Computed values

[r²SCAN] TiNbN2 in P6_3/mmc (remark: the magnetic order is undecided): net moment = 0.00 μB/atom
[r²SCAN] WSi in P4/mmm: energy of formation = -0.22 eV/atom
[r2SCAN, with faces that a learned potential relaxed and DFT didn't] MgVSi2O6 in C2/c: formation energy of a 5 nm particle, from slabs that a learned potential relaxed and DFT didn't = -2.756 eV per atom
[r2SCAN+rVV10] ruthenium monosilicide in P4/nmm: volume = 13.1 Å³/atom
[a Pourbaix diagram (r2SCAN, with tabulated energies of ions and oxides)] Li2Cu2Mg2PH4Cl9 in P1, pH: 7: driving force to decompose in water at pH 7 and 1.23 V = 1.21 eV per atom, share of its atoms other than O and H that dissolve or leave as gas at pH 7 and 1.23 V = 88 %, volume of the solids with oxygen that it turns into at pH 7 and 1.23 V, over its own = 0.1
[r²SCAN] Na7Li in P4/nmm, (110) face: surface energy = 0.25 J/m2
[r²SCAN] B14C12N13 in P-3: density = 2.14 g/cm³, energy above competing phases = 28 meV/atom, cohesive energy = 7.06 eV/atom
[r2SCANh] Sr2MnGe3(PO4)6 in P-1: density = 3.99 g/cm³, energy above competing phases = 27 meV/atom
[r²SCAN] hafnium dinitride in I4/mcm: theoretical band gap = 0.00 eV
[HSE] In2Ga3AlAs6 in P2_1: theoretical least direct gap = 1.32 eV, theoretical band gap with spin-orbit coupling = 1.20 eV
[r²SCAN] NiRhGe2 in Pmn2_1: net moment = 0.00 μB/atom
[r²SCAN] Y6Co2Zn in Immm (remark: the magnetic order is undecided): largest atomic moment = 1.21 μB, magnetisation = 0.00 T, size of the spin polarisation at Fermi level = 0.00 %, lead of parallel spins over the best other order = -2 meV per magnetic atom
[RPA, on RPBE's structures] Ca2NiAu in Amm2, (001) face, sites: 2: adsorption energy of CO in the RPA = -1.34 eV
[r2SCAN+rVV10] Na2CdTe2 in Ibam: energy of formation = -0.86 eV/atom
[r²SCAN] YScAl in Pnma, spin-paired calculation: density = 3.71 g/cm³, cohesive energy = 4.25 eV/atom, states at Fermi level = 0.879 per eV per atom
[r²SCAN] Cs10Mg7Zn3As10 in C222: energy of formation = -0.75 eV/atom